Simulation summary

crystal  symmetry  expt.  functional  cell volume per atom [A^3/atom]
CsFeGeO4  C2, monoclinic  -  DFT (r2SCAN)  18
antifluorite Li2Se  Fm-3m, cubic  volume 18.05 Å³/atom (diffraction)  hybrid DFT (HSE06)  18
C4NaY3Zr2  R-3m, rhombohedral  -  DFT (r2SCAN)  19
LiAlTe2  I-42d  -  DFT (PBE)  31
MnNa2O4  Cmcm, orthorhombic  -  r2SCAN+U+rVV10  13
LiMn2Ti3O8  R-3m  -  DFT (r2SCAN)  11
Rb2PbZnBr6  C2/m  -  r2SCAN+rVV10  32
Co2MnSb3Ti2  P3m1, trigonal  -  DFT (r2SCAN)  18
GdMg8  P-3m1, trigonal  -  DFT (PBE)  24
LiLu5Se8  Cm, monoclinic  -  r2SCAN+rVV10  25
C2H2N3Cl  P21, monoclinic  -  r2SCAN+D4  13
Be2CsF8NaTl2  P3m1, trigonal  -  hybrid DFT (HSE06)  17
Ge2MnNa2Se6  I4/mcm, tetragonal  volume 26.19 Å³/atom (153 K, diffraction)  r2SCAN+rVV10  26
FeMgP  P4/nmm, tetragonal  -  r2SCAN+rVV10  15
BaBr4Zn  I41/amd, tetragonal  -  r2SCAN+rVV10  37
Mn7Ni2Sb8  Cm  -  DFT (r2SCAN)  20
LaAl4  I4/mmm  -  DFT (r2SCAN)  21
Na2Ca(OH)2S·6H2O  P4mm  -  r2SCAN+rVV10  9
CaHfN2  P63/mmc  -  hybrid DFT (HSE06)  13
AgCd2H2Rh  P4/mmm, tetragonal  -  DFT (r2SCAN)  13
K2S3Ti  Amm2, orthorhombic  -  DFT (r2SCAN)  27
Ba3CuO2F4  P21/m  -  r2SCAN+rVV10  19
SiTiZr  P-62m, hexagonal  -  DFT (r2SCAN)  18
B2BaF2O3  P31m, trigonal  -  DFT (r2SCAN)  11
CuNbS2  P63mc  -  DFT (r2SCAN)  16
Ga2LaNi  Cmmm, orthorhombic  -  r2SCAN+rVV10  20
LaYCoAlO6  Pc  -  r2SCAN+U  11
AuBe2  I4/mmm, tetragonal  -  DFT (r2SCAN)  12
ClTl  Pnma, orthorhombic  ClTl (Pm-3m): volume 29.68 Å³/atom (diffraction)  r2SCAN+rVV10  30
Ce2MnN3  Immm  volume 13.41 Å³/atom (diffraction)  DFT (r2SCAN)  14
Cl3W  Pm-3m, cubic  -  r2SCAN+U  30
AcO6Ra2Sb  R-3, rhombohedral  -  r2SCANh  17